Simulation summary

crystal; symmetry; system; measured; theory; V/N [A^3/atom]
cubic AlGa3Sb4; P-43m; -; -; PBE; 30.0
tetragonal Ba2ScGaO4F2; I4/mmm; (110) biaxial strain, ε = -0.5%; -; MACE-MPA-0 (machine-learned potential); 14.1
cubic Li2AuSb; F-43m; -; volume = 16.71 Å³/atom (diffraction); r2SCAN; 17.5
B2 nickel monoaluminide; -; -; volume = 11.96 Å³/atom (diffraction); PBE; 12.1
Lu2Ge2O5; P-3m1; -; -; r2SCAN+rVV10; 13.9
WSSe; P-3m1; +2.4% uniaxial strain along [1-100]; -; PET-MAD-S 1.6+D3(BJ) (machine-learned potential); 19.6
orthorhombic Ni2GeSi; Pmc21; uniaxially strained by -1.5% along [010]; -; PBE; 13.0
trigonal CaMg2PBi; P3m1; (11-20) biaxial strain, ε = +3.6%; -; PBEsol; 26.3